We ran r²SCAN on GaFe7Ba8Si4O28 [#1] and found that its mean screening shift of O 1s is 1.72 eV. When Al2HgGeSb4 [#121] (temperature: 600, bands: hse06, carriers: electrons, doping: 19) is calculated with AMSET without the carriers' screening of phonons (r2SCAN's bands fitted to HSE06's, with spin-orbit coupling), the share of polar phonons in the pure crystal's scattering of electrons at 600 K is 82 %, the rate at which polar phonons scatter electrons in the pure crystal at 600 K is 11.2 per ps and the Seebeck coefficient with 10¹⁹ electrons per cm³ at 600 K by AMSET is -219 μV/K. When intermetallic Pd2Ga [#62] is calculated with r²SCAN, the formation energy is -0.64 eV/atom. In the lab, it shows a formation enthalpy of -193.2 kJ/mol (powder, direct synthesis calorimetry). When 3R-CuLaO2 (temperature: 300) is calculated with Boltzmann equation in the hybrid HSE06, the mean lattice thermal conductivity in HSE06 at 300 K is 18.2 W/(m K), the lattice thermal conductivity in its worst direction at 300 K by the Boltzmann equation in HSE06 is 14.56 W/(m K), the ratio of the best direction's lattice thermal conductivity to the worst's at 300 K by the Boltzmann equation in HSE06 is 1.75, the mean width of the phonons, as a share of their frequency, at 300 K by the Boltzmann equation in HSE06 is 2.61 % and the share of the lattice thermal conductivity that is tunnelling between modes at 300 K by the Boltzmann equation in HSE06 is 0.89 %. When InKSb3P [#11] is calculated with phonons at Γ and the response to a field (r2SCAN), the static permittivity, as AMSET was given it is 13.3 and the polar phonon's effective energy is 20 meV. When thallium lead fluoride (TlPbF3) [#221] is calculated with HSE06 with spin-orbit coupling, the calculated band gap is 1.87 eV. When Cr4C3N [#25] is calculated with r²SCAN, the calculated band gap is 0.00 eV. We ran r²SCAN on cobalt indium tin sulfide (Co3InSnS2) [#166] (temperature: 300) and found that its lattice thermal conductivity along c at 300 K by the Boltzmann equation in r2SCAN is 3.66 W/(m K). When silver zinc indium selenide (AgZn2InSe4) [#121] is calculated with r²SCAN, the density is 5.50 g/cm³, the energy above competing phases is 16 meV/atom and the cohesive energy is 2.97 eV/atom. We ran r2SCAN+U on rhodium tungsten oxide (RhWO4) [#65] and found that its bulk modulus is 261 GPa. We ran r²SCAN on the (10-12) surface of CoAl3 [P63/mmc] (no spin) and found that its surface energy is 1.63 J/m2. We ran strained cells' levels (r2SCAN, without spin-orbit coupling) on PbIn3Ni4Zr2Hf2Li3 [#8] (temperature: 300, bands: hse06, carriers: electrons, doping: 19) and found that its electrons' deformation potential is 0.2 eV.